{"compound": "Al2O5Si", "space_group": "Cmcm, No. 63", "method": "SCAN+rVV10", "formation energy from the elements [eV atom⁻¹]": -3.2, "expt.": "Al2O5Si (Pnma): formation enthalpy = -2590 kJ/mol (298.15 K, solution calorimetry and heat capacities)"}
{"compound": "C5GeSn2", "space_group": "Imm2, No. 44", "method": "rMS-RPBEl", "remark": "doubtful: it includes the strain energy of another functional's geometry", "formation energy from the elements [eV atom⁻¹]": 1.0}
{"compound": "Pt5SbSc", "space_group": "P4/mmm, No. 123", "method": "WC", "remark": "doubtful: it includes the strain energy of another functional's geometry", "formation energy from the elements [eV atom⁻¹]": -0.8}
{"compound": "CoMoSi", "space_group": "F-43m, No. 216", "method": "r²SCAN", "formation energy from the elements [eV atom⁻¹]": -0.2}
{"compound": "ScRu2As2", "space_group": "I4/mmm", "method": "OFR2", "formation energy from the elements [eV atom⁻¹]": -0.6}
{"compound": "CdMgO6Zn4", "space_group": "Cm, No. 8", "method": "HSE06", "formation energy from the elements [eV atom⁻¹]": -1.7}
{"compound": "carborundum (SiC)", "space_group": "P6_3/mmc, No. 194", "method": "RPA@r²SCAN", "formation energy from the elements [eV atom⁻¹]": 0.2, "expt.": "SiC (phase not stated): formation enthalpy = -15 kcal/mol (298 K)"}
{"compound": "HfO6TiZr", "space_group": "P3m1, No. 156", "method": "MACE-MPA-0 (machine-learned potential)", "formation energy from the elements [eV atom⁻¹]": -3.3}
{"compound": "Hf2Pt3Si4", "space_group": "P-3m1", "method": "vdW-DF-C09", "remark": "doubtful: it includes the strain energy of another functional's geometry", "formation energy from the elements [eV atom⁻¹]": -0.5}
{"compound": "Au2Ca2Mg", "space_group": "Immm, No. 71", "method": "LDA", "remark": "doubtful: it includes the strain energy of another functional's geometry", "formation energy from the elements [eV atom⁻¹]": -0.7}
{"compound": "AsS4Sc", "space_group": "I-4, No. 82", "method": "SCAN+rVV10", "formation energy from the elements [eV atom⁻¹]": -0.8}
{"compound": "TiRu6Al", "space_group": "Pmm2", "method": "PBEsol", "formation energy from the elements [eV atom⁻¹]": -0.2}
{"compound": "Co4LaPb2Y2", "space_group": "C2/m, No. 12", "method": "r²SCAN", "formation energy from the elements [eV atom⁻¹]": -0.2}
{"compound": "CuZr", "space_group": "Pm-3m, No. 221", "method": "PBEsol", "formation energy from the elements [eV atom⁻¹]": -0.1}
{"compound": "CoPTa4", "space_group": "P4/mcc, No. 124", "method": "PET-OMat-S (machine-learned potential)", "formation energy from the elements [eV atom⁻¹]": -0.5}
{"compound": "Ti3TaC3", "space_group": "Cmcm", "method": "BLYP", "remark": "doubtful: it includes the strain energy of another functional's geometry", "formation energy from the elements [eV atom⁻¹]": -0.9}
{"compound": "CsK3Cl8F4", "space_group": "I4/mmm", "method": "vdW-DF2", "remark": "doubtful: it includes the strain energy of another functional's geometry", "formation energy from the elements [eV atom⁻¹]": -1.8}
{"compound": "CuSi", "space_group": "P63/mmc", "method": "HSE06", "remark": "doubtful: it includes the strain energy of another functional's geometry", "formation energy from the elements [eV atom⁻¹]": 0.5}
{"compound": "Hg3Mg2Si4Sr2Zn", "space_group": "Cm, No. 8", "system": "Cm order with 50% unlike pairs", "method": "PBEsol", "formation energy from the elements [eV atom⁻¹]": -0.2}
{"compound": "Cu2HgSc3", "space_group": "P4/mmm, No. 123", "method": "SG4", "formation energy from the elements [eV atom⁻¹]": -0.3}
{"compound": "Cd3S3SeZn", "space_group": "R3m, No. 160", "method": "PET-OMat-S (machine-learned potential)", "formation energy from the elements [eV atom⁻¹]": -0.5}
{"compound": "AgLi3Sc4Se8", "space_group": "P-3m1, No. 164", "method": "mBEEF", "formation energy from the elements [eV atom⁻¹]": -1.6}
{"compound": "Al2B4PSb5", "space_group": "P3m1, No. 156", "method": "PBEsol", "formation energy from the elements [eV atom⁻¹]": 0.2}
{"compound": "Ge4S2SeTe", "space_group": "R3m", "system": "R3m order with 30% unlike pairs", "method": "PET-MAD-S 1.6 (machine-learned potential)", "formation energy from the elements [eV atom⁻¹]": -0.1}
{"compound": "F2O2Pb2Pt", "space_group": "I4/mmm, No. 139", "method": "SevenNet-l3i5 (machine-learned potential)", "formation energy from the elements [eV atom⁻¹]": -1.3}
{"compound": "AlHg2NaS4", "space_group": "I-42m, No. 121", "method": "PET-OMat-S (machine-learned potential)", "formation energy from the elements [eV atom⁻¹]": -0.7}
{"compound": "Cr3Cu", "space_group": "P6_3/mmc, No. 194", "method": "PBEsol", "formation energy from the elements [eV atom⁻¹]": 0.3}
{"compound": "Ca3Sc2O7", "space_group": "I4/mmm", "method": "PBEsol", "formation energy from the elements [eV atom⁻¹]": -2.8}
{"compound": "Au4PtZn4", "space_group": "I4/mmm, No. 139", "method": "PET-MAD-S 1.6 (machine-learned potential)", "formation energy from the elements [eV atom⁻¹]": -0.3}
{"compound": "C4CrSiTi2", "space_group": "P3m1, No. 156", "method": "r²SCAN", "formation energy from the elements [eV atom⁻¹]": -0.1}
{"compound": "LaPtRuSi2", "space_group": "P4/nmm, No. 129", "method": "SevenNet-l3i5 (machine-learned potential)", "formation energy from the elements [eV atom⁻¹]": -1.0}
{"compound": "W3CP", "space_group": "Cmcm", "method": "r²SCAN-L", "remark": "doubtful: it includes the strain energy of another functional's geometry", "formation energy from the elements [eV atom⁻¹]": 0.1}